{"compound": "Ga2AlN2P", "space_group": "Imm2, no. 44", "system": "+0.5% biaxial strain in the (100) plane", "method": "B1WC", "calculated smallest direct gap [eV]": 1.140}
{"compound": "NbPt6Ga", "space_group": "P4/mmm, no. 123", "method": "PBEsol", "lowest optical phonon at the zone centre (negative if imaginary) [cm⁻¹]": 78.34}
{"compound": "BiAlTe3", "space_group": "P21/m, no. 11", "method": "PBEsol", "bulk modulus [GPa]": 32}
{"compound": "Cs2MgH4", "space_group": "I4/mmm, no. 139", "observed": "Cs2MgH4 (Pnma): volume 23.59 Å³/atom (diffraction)", "method": "PBEsol", "volume [Å³/atom]": 18.7}